Computed values

We ran TM on HfTiCN [P2/m] and found that its mean density of states in a window of roughly ±0.2 eV centred on E$_{F}$ is 0.290 states/eV per atom. We ran HSE06 on orthorhombic Au$_{4}$Rb$_{4}$SSe$_{3}$ [Imm2] (remark: doubtful: it includes the strain energy of another functional's geometry) and found that its mixing enthalpy with respect to Cmcm RbAuS and Cmcm RbAuSe is 1.272 meV atom⁻¹. When LuGa2AlO6 [R-3] is calculated with WC, the conduction-band effective mass is 0.33 mₑ. When tetragonal AgBiBr$_{2}$Cl$_{4}$Fr$_{2}$ [I4/mmm] is calculated with PBEsol, the average ε$_{∞}$ is 4.868, the polarization-averaged long-wavelength refractive index is 2.206 and the double refraction (n$_{e}$ − n$_{o}$) is 0.165. Experiment gives unstrained GaV (phase not stated) a band gap of 0 eV (a metal, no gap). When orthorhombic GaV [Cmcm] (+1.5% biaxial strain in the (001) plane, other dimensions held) is calculated with HSE06, the calculated VBM–CBM gap is 0.00 eV. We ran LDA on cubic Ba$_{2}$GaO$_{6}$V [Fm-3m] and found that its atomic volume is 11.9 Å3/atom. Experimentally, BaO3Zr (cubic perovskite, Pm-3m) has a static permittivity of 36 (ceramic, 300 K, dielectric spectroscopy). We ran r2SCAN on tetragonal BaO$_{3}$Zr [I4/mcm] and found that its static relative permittivity is 52.8. When SrCaO2 [P4/mmm] (at 4 GPa) is calculated with PBEsol, the calculated min. direct gap is 3.154 eV. When monoclinic CdCu$_{2}$SSnTe$_{3}$ [Cm] is calculated with HSE06, the calculated VBM–CBM gap is 0.78 eV. We ran LDA on trigonal As$_{5}$Ga$_{5}$InSb [P3m1] and found that its atomic volume is 24.0 Å3/atom. We ran HSE06 on hexagonal GaNiTa [P-62m] (remark: doubtful: it includes the strain energy of another functional's geometry) and found that its formation energy is -0.37 eV atom⁻¹. When orthorhombic AlMo$_{3}$NbTi [Amm2] is calculated with HSE06, the formation energy is -0.06 eV atom⁻¹.